Calculated properties

Within r2SCAN meta-GGA, Ti2SiAs3 (P-4m2) is found to have a crystal density of 5.98 g/cm3, a decomposition energy ΔEd (compound minus competing phases) of 77 meV per atom, a crystal binding energy relative to isolated atoms of 4.45 eV atom⁻¹ and a total DOS at the Fermi energy of 0.29 per eV per atom.
Within r2SCAN meta-GGA, V4Ru5Zn (P4/mmm) is found to have an average volume per atom of 13 Å^3/atom.
Ca5Ni3 (I4/mcm) was studied in r2SCAN meta-GGA, where its magnetic moment per atom equals 0.0 μB/atom.
The (31-2) surface of Mg4ZnO5 (C2/m) was studied in r²SCAN+rVV10, where its VBM depth below vacuum equals 5.2 eV.
Tl3Mo15Se19 (thallium molybdenum selenide) (P21/m) was studied in r2SCAN meta-GGA, where its average volume per atom equals 23 Å^3/atom.
Within r2SCAN meta-GGA, Li2GeF6 (lithium hexafluorogermanate) (P321) is found to have a crystal density of 3.60 g/cm3, a decomposition energy ΔEd (compound minus competing phases) of -68 meV per atom and a crystal binding energy relative to isolated atoms of 4.33 eV atom⁻¹.
MnSn2O6 (manganese tin oxide) (P42/mnm) (start: r²SCAN) was studied in spin-polarised G₀W₀@r²SCAN, where its energy of the lowest unoccupied d state above the CBM (G0W0 from r2SCAN) equals 0.00 eV.
Within r²SCAN, against HSE06's band edges, Ti(Ga) in Ga2Ag2SeS3 (C2) is found to have a donor level below the CBM of 0.78 eV, a deepest defect level measured from the nearest band edge of 0.78 eV, a defect emission peak energy of 1.00 eV and a classical barrier for nonradiative carrier capture of 0.98 eV.
Mn2Zn4K2Si4O15 (Imm2) was studied in HSE06 hybrid DFT, where its theoretical Eg (direct) equals 3.20 eV, its crystal density equals 3.57 g/cm3 and its decomposition energy ΔEd (compound minus competing phases) equals 3 meV per atom.
Within G0W0 with spin-orbit coupling, Ga2MoO6 (gallium molybdenum oxide) (Pbcn) is found to have a theoretical energy gap of 3.2 eV.
Within r²SCAN+rVV10, GaSb (gallium antimonide) (I4/mmm) is found to have a crystal density of 6.82 g/cm3, a decomposition energy ΔEd (compound minus competing phases) of 274 meV per atom, a crystal binding energy relative to isolated atoms of 2.85 eV atom⁻¹ and a total DOS at the Fermi energy of 0.48 per eV per atom. When GaSb (F-43m) is measured, the density is 5.6137 g/cm³ (single crystal, 298 K). When GaSb (zinc blende, F-43m) is measured, the cohesive energy is 580 kJ/mol, or 3.01 eV per atom.
K2PbTe2 (potassium lead telluride) (Cmc21) (start: r²SCAN) was studied in GW (G₀W₀@r²SCAN), where its theoretical energy gap equals 1.9 eV.
Within r²SCAN+rVV10, the (-111) SnZnCu2TeSe3 surface (P1) (remark: may be polar) is found to have a specific surface energy of 0.6 J/m².
Sc3Zr2Sb3 (scandium zirconium antimonide) (P63/mcm) was studied in r2SCAN meta-GGA (remark: −3.60 eV on another face), where its adsorption energy E_ads of O at the r2SCAN level equals -3.285 eV.
Within r²SCAN+rVV10, Sb4As2Se3 (C2/m) is found to have a heat of formation of -0.1 eV atom⁻¹.
Zr4AlSnC2 (P-6m2) was studied in r2SCAN meta-GGA, where its shear modulus equals 95 GPa and its Young's modulus (Y) equals 231 GPa.
Within r²SCAN+rVV10, La2Sn2O7 (Fd-3m) is found to have a shear modulus of 87 GPa and a Young's modulus (Y) of 223 GPa.
Within HSE06 hybrid DFT, Na2Pd3O4 (Immm) is found to have a theoretical Eg (direct) of 2.05 eV.
Ti2SiC MAX phase was studied in r2SCAN meta-GGA, where its crystal density equals 4.38 g/cm3, its decomposition energy ΔEd (compound minus competing phases) equals 32 meV per atom, its crystal binding energy relative to isolated atoms equals 6.27 eV atom⁻¹ and its total DOS at the Fermi energy equals 0.35 per eV per atom.
Within DD-r²SCANH with spin-orbit coupling, AgCd2GaS4 (silver cadmium gallium sulfide) (Pmn21) is found to have a theoretical energy gap of 2.7 eV. Experimentally, it has a band gap of 2.28 eV (single crystal, 297 K, optical absorption edge).
Within r2SCAN meta-GGA, the (0001) surface plane of Bi6WO12 (bismuth tungsten oxide) (R-3) (remark: perhaps lowered by a distortion) is found to have a specific surface energy of 0.4 J/m².
HfPd6Sn (P4/mmm) was studied in BEEF-vdW, where its crystal density equals 11.65 g/cm3, its decomposition energy ΔEd (compound minus competing phases) equals -1 meV per atom and its total DOS at the Fermi energy equals 0.19 per eV per atom.
Rh2O3(II)-type indium(III) oxide was studied in HSE06 hybrid DFT, where its magnetic moment per atom equals 0.0 μB/atom.
Within r²SCAN+rVV10, the (10-10) NiAs-type scandium monotelluride surface is found to have a specific surface energy of 0.8 J/m².
Within r2SCAN meta-GGA, the (0001) surface plane of La-Ir compound LaIr3 (R-3m) is found to have a specific surface energy of 1.7 J/m².
Within r²SCAN+rVV10, a neutral F vacancy in Mg2HgF6 (P42/mnm) is found to have a ΔM_tot per vacancy of 1 Bohr magnetons.
Within HSE06 hybrid DFT, Li2FeGaO4 (P2/m) is found to have a theoretical Eg (direct) of 3.08 eV.
Within r2SCAN meta-GGA, CuTaO3 (copper tantalum oxide) (R-3c) is found to have a crystal density of 8.83 g/cm3, a decomposition energy ΔEd (compound minus competing phases) of 84 meV per atom and a crystal binding energy relative to isolated atoms of 6.31 eV atom⁻¹.
Within the study of doping limits (r²SCAN, against HSE06's band edges), RhSnS (rhodium tin sulfide) (P21/c) is found to have an n-type doping limit below the CBM of -0.83 eV and a p-type pinning energy relative to the VBM of -0.32 eV.
Lu7Pd2Te2 (Imm2) was studied in r2SCAN meta-GGA, where its shear modulus equals 34 GPa and its Young's modulus (Y) equals 87 GPa.
YZrF7 (yttrium zirconium fluoride) (P21) was studied in r2SCAN meta-GGA, where its theoretical energy gap equals 6.9 eV.
Ti2C (dititanium carbide) (P42/mnm) was studied in r2SCAN meta-GGA, where its shear modulus equals 115 GPa and its Young's modulus (Y) equals 289 GPa.